Within PBEsol, PdCa2O4 (Cmmm, No. 65) is found to have an elastic Debye temperature θ_D of 494.6 K.
AgSbF4 (P4/mmm) was studied in r²SCAN, where its ΔH_f equals -1.94 eV/atom.
Within PBEsol, LiGaO2 (R-3m) is found to have a ΔH_f of -1.88 eV/atom.
Within SevenNet-0 (machine-learned potential), GaInCu2Se3S (P1, No. 1) is found to have a mean atomic volume of 23.0 Å3/atom.
Hf2WS2Se4 (C2, No. 5) was studied in r²SCAN+rVV10 (remark: without LO-TO splitting), where its highest Γ-point phonon frequency equals 323 cm^-1.
Within WC, L12 Pd3Ti is found to have a DOS within ~0.4 eV of E_F of 0.904 states/eV per atom.
Within PBEsol+U+D3(BJ)-ATM, VNO5 (P4/nmm, No. 129) (remark: without LO-TO splitting) is found to have a highest Γ-point phonon frequency of 1029 cm^-1.
Within r²SCAN+rVV10, V2CO (P4/mmm, No. 123) (remark: not the ground state; doubtful) is found to have a DOS within ~0.2 eV of E_F of 0.609 states/eV per atom, a Fermi-surface average of v_F of 2.859 10⁵ m/s, a spin polarisation in the vicinity of the Fermi level of 35.43 % and a highest spin moment of any atom of 2.044 Bohr magnetons.
Within SOGGA, InP (I4/m, No. 87) is found to have a mean atomic volume of 20.6 Å3/atom. As measured, InP (F-43m) has a volume of 25.27 Å³/atom (diffraction).
Within r²SCAN, SrIn2S4 (I422) is found to have a computed direct band gap of 2.823 eV.
Within rev-vdW-DF2, PbSn3Rh2 (Fmm2, No. 42) is found to have a DOS within ~0.2 eV of E_F of 0.423 states/eV per atom.
Within HSE06, C2Si3Ge5 (R3m, No. 160) is found to have a mean atomic volume of 17.5 Å3/atom.